At the DFT-PBEsol level, Mo2 Nb1 W1 (space group Fm-3m, no. 225) shows a Hill shear modulus of 119.4 GPa, a VRH Young's modulus of 311.8 GPa, a second-order elastic constant C11 of 478.7 GPa, a second-order elastic constant C12 of 162.6 GPa, a second-order elastic constant C44 of 98.79 GPa and a Voigt-Reuss-Hill Poisson ratio ν_VRH of 0.306.
At the AM05 level, Ag3 Bi1 Se3 (space group R3c, no. 161) (remark: doubtful: it includes the strain energy of another functional's geometry) shows a formation energy from the elements of -0.11 eV/atom.
At the DFT-PBE level, HfNb2CN2 (space group P-3m1) (on the lattice of TiNb2CN2) shows a ρλ along the c-axis of 8.264 10⁻¹⁶ Ω m².
According to DFT-PBE, AgAlW2O8 (space group C2/c) has a hole effective mass (harmonic mean over directions) of 1.848 m₀.
At the rev-vdW-DF2 level, WMoTe4 (space group Cm) (+1% biaxial strain in the (100) plane) shows an elastic strain energy of 2.082 meV per atom and an average in-plane normal stress (+ tensile, − compressive) of 1.395 GPa.
According to PBE+D3, Au6CSi2 (space group P-62m) (at 12 GPa) has an electronic density of states near the Fermi level (within about 0.2 eV) of 0.402 states/eV per atom.
According to DFT-PBE, F1 Hg1 Mg1 N1 (space group P3m1, no. 156) has a frequency of the lowest Γ-point optical mode (negative values denote imaginary frequencies) of 33.82 1/cm.
At the DFT-PBE level, Al1 In2 N3 (space group P3m1, no. 156) (biaxially strained by +2% in the (0001) plane) shows a hole effective mass (harmonic mean over directions) of 0.209 m₀, an elastic strain energy of 8.632 meV per atom and an average in-plane normal stress (+ tensile, − compressive) of 5.067 GPa.
According to DFT-PBEsol, a two-dimensional structure of I1 P1 Zr1 (+2% in-plane biaxial strain) has a hole effective mass (harmonic mean over directions) of 0.355 m₀, an elastic strain energy of 6.783 meV per atom and a mean normal membrane stress (tension positive) of 1.254 N/m.
According to AM05, SiGe5Sb8 (space group Pm) (remark: doubtful: it includes the strain energy of another functional's geometry) has a formation energy from the elements of 0.29 eV/atom.
At the MACE-MPA-0 (machine-learned potential) level, rock-salt LuBi (space group Fm-3m) (+0.8% uniaxial strain along [111]) shows a frequency of the lowest Γ-point optical mode (negative values denote imaginary frequencies) of 111.2 1/cm.
At the HSE03 level, O6 Sn2 Ti1 Zr1 (space group Pmm2, no. 25) (uniaxial strain ε = +3% along [001]) shows a computed smallest direct gap of 2.687 eV.
According to GW (G0W0@PBE), 4H-SnS2 (space group P63mc, no. 186) (biaxially strained by +0.8% in the (0001) plane) has a computed energy gap of 1.83 eV. When unstrained SnS2 (4-layer polytype, P63mc) is measured, the band gap is 2.22 eV (optical absorption).
According to PBE+D3, GaAlAsSb (space group R3m) has an atomic volume of 26.6 Å³ per atom.
At the HSE06@PBE level, As1 Ga3 P2 (space group Imm2, no. 44) (uniaxial strain ε = -2.4% along [001]) shows a computed energy gap of 1.85 eV.
According to DFT (LDA), Ba2 Nb1 S6 Ti1 (space group P-3m1, no. 164) has an electronic density of states near the Fermi level (within about 0.2 eV) of 0.113 states/eV per atom.
At the DFT (r2SCAN) level, LuCdGe (space group P63mc) shows a formation energy from the elements of -0.39 eV/atom.
According to DFT-PBEsol, As1 Ga1 In1 Sb1 (space group P3m1, no. 156) has an atomic volume of 28.5 Å³ per atom.
According to rev-vdW-DF2, AlB2-type NbB2 (space group P6/mmm) has a computed energy gap of 0.00 eV. In the lab, NbB2 (P6/mmm) shows a band gap of 0 eV (a metal, no gap).
According to GFN1-xTB (tight binding), alpha-PbO2-type TiO2 (uniaxial strain ε = +1.6% along [001]) has a hole effective mass (harmonic mean over directions) of 1.280 m₀, an elastic strain energy of 1.612 meV per atom and a σ_uniaxial (tensile > 0) of 3.477 GPa. As measured, unstrained TiO2 (anatase, I41/amd) has a hole mass of 0.8 m_e (298 K).
According to DFT-PBE, Al2 La1 Lu1 O6 (space group P-3m1, no. 164) has a ρ_calc of 6.079 g/cc, a mean NN distance of 1.956 Å and a cell parameter a of 3.574 Å.
According to DFT (r2SCAN), Ge1 Si7 (space group Amm2, no. 38) (with the lattice vectors of SnSi7) has a frequency of the lowest Γ-point optical mode (negative values denote imaginary frequencies) of 103.7 1/cm.
At the MACE-MPA-0 (machine-learned potential) level, Nb1 W2 (space group Fmmm, no. 69) shows an atomic volume of 16.7 Å³ per atom.
According to rigid-ion Morse (force field), O7 Si2 Sn1 Zn1 (space group C2, no. 5) has a bulk modulus of 159 GPa.
At the DFT-PBEsol level, Ge2 Ni1 Pd1 (space group Pmn21, no. 31) (uniaxial strain ε = +1.5% along [001]) shows a cell parameter a of 3.427 Å, a b-axis lattice constant of 5.603 Å, a lattice parameter c of 6.080 Å, a ρ_calc of 8.828 g/cc, a mean NN distance of 2.408 Å and a shortest Ni–X distance (X in the first shell) of 2.414 Å.
At the PET-OMat-S (machine-learned potential) level, B2 Fe3 Ni1 (space group Cmcm, no. 63) (biaxially strained by -1% in the (001) plane) shows an elastic strain energy of 2.200 meV per atom and an average in-plane normal stress (+ tensile, − compressive) of -3.937 GPa.
At the PBEsol+D3 level, Au1 Cl6 Li5 (space group R3, no. 146) shows a computed energy gap of 2.60 eV.
According to DFT-PBE, Bi2 Hf1 O6 Pb1 (space group R-3, no. 148) (P = 3 GPa) has an atomic volume of 16.2 Å³ per atom.
According to DFT-PBE, Se4 V3 (space group C2/m, no. 12) has a magnetic moment of 0.29 Bohr magnetons per atom.
According to revTPSS, Fe3 Li3 O8 Pd1 (space group R-3m, no. 166) (biaxially strained by +1.6% in the (0001) plane) has a maximum site-projected spin moment of 4.035 μ_B.
At the WC level, Al3 As2 P1 (space group I-4m2, no. 119) (remark: doubtful) shows an electron effective mass of 0.32 m₀.
According to PBE+D3, stishovite (SiO2) (space group P42/mnm) has a computed smallest direct gap of 5.415 eV. In the lab, it shows an optical gap of 8.75 eV (single crystal, 290 K, optical absorption threshold).